1. Sr3MnN3 in P63/m, no spin: GGA-PBEsol mean atomic volume 18.6 Å3/atom
2. RbLi2BiCl6 in R-3: r²SCAN mean atomic volume 30.0 Å3/atom
3. NbPt in P2/m: MACE-MPA-0 (machine-learned potential) mean atomic volume 16.5 Å3/atom
4. V₃PtN in Pm-3m, cubic: GGA-PBEsol mean atomic volume 11.8 Å3/atom
5. Ir₃Ni₅ in Cmmm, orthorhombic: r²SCAN mean atomic volume 12.0 Å3/atom
6. Pt3In2 in P63/mmc, -3% uniaxial strain along [1-100]: GGA-PBEsol mean atomic volume 18.3 Å3/atom
7. anti-K2NiF4-type Ca₄As₂O, +1.5% biaxial strain in the (100) plane: r²SCAN mean atomic volume 23.3 Å3/atom
8. Cs₂NiTe₂ in C2/m, monoclinic: MACE-MPA-0 (machine-learned potential) mean atomic volume 38.1 Å3/atom
9. Pt₃AgAu in Cm, monoclinic, R3m order: EAM (force field) mean atomic volume 15.6 Å3/atom
10. HfZr₂S₃Se₃ in Cm, monoclinic, +0.8% biaxial strain in the (001) plane: r2SCAN+D3(BJ) mean atomic volume 24.2 Å3/atom
11. LuCuBi₂ in P4/nmm, tetragonal: HSE06 mean atomic volume 24.1 Å3/atom
12. La3Ag2NiGa2Sn in Imm2: GGA-PBEsol mean atomic volume 22.3 Å3/atom
13. K₂CdPb in Cmcm, orthorhombic: PET-MAD-S 1.6 (machine-learned potential) mean atomic volume 39.6 Å3/atom; vs observed: K2CdPb (Ama2): volume 38.04 Å³/atom (diffraction)
14. In₆P₄AsSb in P3m1, trigonal, at 6 GPa: r²SCAN mean atomic volume 25.5 Å3/atom
15. Ca2Co2O5 in P4/mmm: HSE06 (remark: not the ground state; doubtful) mean atomic volume 11.4 Å3/atom; vs observed: Ca2Co2O5 (Pbcm): volume 12.01 Å³/atom (300 K, diffraction)
16. PdCuAuIn in Pmmm, orthorhombic: r²SCAN mean atomic volume 16.1 Å3/atom
17. IrNi₅ in P-62m, hexagonal, -1.5% biaxial strain in the (0001) plane: LDA mean atomic volume 10.6 Å3/atom
18. chromium monoboride in P6₃/mmc, hexagonal: LDA mean atomic volume 8.7 Å3/atom; vs observed: CrB (Cmcm): volume 8.50 Å³/atom (diffraction)
19. Cd3Zn5S6Te2 in P3m1, +0.8% biaxial strain in the (0001) plane: GGA-PBEsol mean atomic volume 23.6 Å3/atom
20. CFC-13 in Cmc2₁, orthorhombic, at 4.5 GPa: r2SCAN+rVV10 mean atomic volume 12.3 Å3/atom
21. Au₃Mg in I4/mmm, tetragonal, +1% uniaxial strain along [001]: OFR2 mean atomic volume 17.0 Å3/atom; vs observed: unstrained Au3Mg (Cmcm): volume 16.92 Å³/atom (diffraction)
22. Li4CdN2 in C2/m, -1.2% biaxial strain in the (0001) plane: GGA-PBEsol mean atomic volume 10.7 Å3/atom
23. SrSbS₄ in P-1, triclinic, +1.5% biaxial strain in the (001) plane: MACE-MPA-0 (machine-learned potential) mean atomic volume 27.5 Å3/atom
24. Fe₇Au₉ in I4/mmm, tetragonal: GGA-PBEsol (remark: not the ground state) mean atomic volume 15.1 Å3/atom
25. Ca3Cu2O4Cl2 in I4/mmm, +1% biaxial strain in the (100) plane: r²SCAN mean atomic volume 14.6 Å3/atom
26. rutile SnO2 in P42/mnm, -3% biaxial strain in the (100) plane: r2SCAN+rVV10 mean atomic volume 11.7 Å3/atom; vs observed: unstrained SnO2 (P42/mnm): volume 11.92 Å³/atom (diffraction)
27. CH₇P₇O₄ in Pc, monoclinic: r2SCAN+D3(BJ) mean atomic volume 14.4 Å3/atom
28. HfTiMoPd in P4mm, tetragonal, +1.2% biaxial strain in the (001) plane: SCAN mean atomic volume 16.8 Å3/atom
29. PdIn₂F₅ in P4/mmm, tetragonal, -1% biaxial strain in the (001) plane: GGA-PBEsol mean atomic volume 18.0 Å3/atom
30. sulphuryl chloride in Fdd2, orthorhombic: HSE06+D3(BJ) mean atomic volume 21.0 Å3/atom
31. Pb₂TiSiO₆ in P4/mmm, tetragonal: MACE-MPA-0 (machine-learned potential) mean atomic volume 11.7 Å3/atom
32. MoWCoNi2Si4 in P1: r²SCAN mean atomic volume 13.9 Å3/atom